DFT results

Q: What does DFT-PBEsol give for monoclinic double perovskite barium neodymium niobate [C2/m, No. 12]?
A: The calculated maximum gap around the Fermi energy is 2.193 eV and the calculated HOMO-LUMO gap is 0.536 eV.
Measurements on Ba2NdNbO6 (C2/m) find a band gap of 3.9 eV (nanostructure, UV-visible absorption).

Task: estimate the DFT-PBEsol result for Cd<sub>3</sub>MgO<sub>4</sub> [P-43m, No. 215].
Answer: calculated maximum gap around the Fermi energy 0.384 eV and calculated HOMO-LUMO gap 0.384 eV

Task: estimate the DFT-PBEsol result for the S<sub>As</sub> defect in Al<sub>3</sub>AsP<sub>2</sub> [Imm2, No. 44] (20% S doping).
Answer: calculated maximum gap around the Fermi energy 1.392 eV and calculated HOMO-LUMO gap 0.000 eV

Task: estimate the DFT-PBE result for a neutral Li interstitial in MgGa2O4 [R3m] (28-atom cell).
Answer: calculated maximum gap around the Fermi energy 2.531 eV and calculated HOMO-LUMO gap 0.000 eV

Q: What does DFT-HSE06 give for MgO<sub>2</sub>Sn [Pm, No. 6]?
A: The calculated maximum gap around the Fermi energy is 2.839 eV and the calculated HOMO-LUMO gap is 2.839 eV.

Q: What does HSE06@PBE give for WMoS2Se2 [P-6m2]?
A: The calculated maximum gap around the Fermi energy is 1.323 eV and the calculated HOMO-LUMO gap is 1.323 eV.
Experiment gives WMoS2Se2 (alloy, P63/mmc) an optical gap of 1.74 eV (nanostructure, UV-Vis absorbance).

Task: estimate the r2SCAN+rVV10 result for bismuth selenide [Pnma, No. 62].
Answer: calculated maximum gap around the Fermi energy 1.109 eV and calculated HOMO-LUMO gap 1.109 eV
Measurements on Bi2Se3 (tetradymite type, R-3m) find a band gap of 0.28 eV.

Q: What does DFT (LDA) give for the Ga<sub>Si</sub> defect in zinc blende GeSi (6.25% Ga doping)?
A: The calculated maximum gap around the Fermi energy is 0.422 eV and the calculated HOMO-LUMO gap is 0.000 eV.
In the lab, Si0.5Ge0.5 (alloy, amorphous) shows an optical gap of 1.43 eV (film, hydrogenated a-Si,Ge:H, about 50 at.% Ge, magnetron sputtered, Tauc plot).

Q: What does DFT-PBEsol give for the neutral Ge<sub>Ga</sub> defect (6-fold site) in AlGaGeO<sub>5</sub> [Pc, No. 7] (32-site supercell)?
A: The calculated maximum gap around the Fermi energy is 2.244 eV and the calculated HOMO-LUMO gap is 0.000 eV.

Q: What does r2SCAN0 give for lithium aluminate [P3m1, No. 156]?
A: The calculated maximum gap around the Fermi energy is 4.895 eV and the calculated HOMO-LUMO gap is 4.895 eV.

Q: What does DFT-PBE give for AlCu<sub>3</sub>In<sub>2</sub>O<sub>6</sub> [C2/m, No. 12]?
A: The calculated maximum gap around the Fermi energy is 0.589 eV and the calculated HOMO-LUMO gap is 0.589 eV.

Task: estimate the mBJ result for GaInO<sub>3</sub> [R32, No. 155].
Answer: calculated maximum gap around the Fermi energy 3.699 eV and calculated HOMO-LUMO gap 3.699 eV
In experiments on GaInO3 (β-Ga2O3 type, C2/m), the band gap is 3.3 eV (approximate).